HSE06 with spin-orbit coupling run on BiNbO₄ (space group Pnna) finished: excess of the least direct gap over the band gap by HSE06 with spin-orbit coupling = 0.11 eV, narrowing of HSE06's band gap by spin-orbit coupling = 0.22 eV
r²SCAN run on CaF₆HgPd (space group R3̄) finished: density = 5.25 g/cm³, energy above competing phases = 116 meV/atom, cohesive energy = 3.63 eV/atom
r2SCAN+U run on F₄MnO₂V (space group P1) finished: formation energy = -2.63 eV per atom
r²SCAN run on K2PbF6 (space group P-3m1) finished: volume = 15.9 Å³ per atom
the Bethe-Salpeter equation (on r2SCAN's bands) run on CLi₂O₃ (space group Cmc2₁) finished: binding energy of the lowest singlet exciton by the Bethe-Salpeter equation = 3.836 eV, height of the first bright exciton above the lowest singlet = 2246 meV, separation of the lowest singlet from the first that isn't dark = 1775 meV, total oscillator strength of the first bright exciton = 1.71 per nm³, best-polarised oscillator strength of the first bright exciton = 5.1 per nm³, height of the lowest singlet exciton above the lowest triplet = 287.7 meV
r²SCAN run on As₂CrO₇ (space group P1) (remark: the magnetic order is undecided) finished: net magnetic moment = 0.20 μB per atom
DD-r2SCANH with spin-orbit coupling run on NbS2Br2 (space group C2/m) finished: calculated band gap = 2.99 eV
HSE06 run on B₂Ba₂CdO₆ (space group R3̄m) finished: formation energy = -2.54 eV per atom
r²SCAN run on CoLaSi₂ (space group Cmcm) finished: volume = 17.9 Å³ per atom
PBE run on P₂S₆Sn (space group R3) finished: volume = 27.3 Å³ per atom
r²SCAN run on GaLiO₄Si (space group Fdd2) finished: volume = 13.0 Å³ per atom [measured: GaLiO4Si (R3): volume = 11.64 Å³/atom (diffraction)]
PBE run on AlCu₂Li (space group Fm3̄m) finished: net magnetic moment = 0.00 μB per atom
r2SCAN+rVV10 run on Li2ReO3 (space group R-3c) finished: density = 7.90 g/cm³, energy above competing phases = 116 meV/atom, cohesive energy = 5.18 eV/atom
HSE06 run on CuTeTl (space group Pnma) finished: calculated least direct gap = 1.34 eV
r2SCAN+rVV10 run on Bi₂Ge₅Te₈ (space group P3̄m1) finished: formation energy = -0.10 eV per atom
r²SCAN run on Ca₃LaN₃ (space group Pm3̄m) finished: largest atomic moment = 0.32 μB, magnetisation = 0.16 T, size of the spin polarisation at Fermi level = 6 %, lead of parallel spins over the best other order = 4 meV per magnetic atom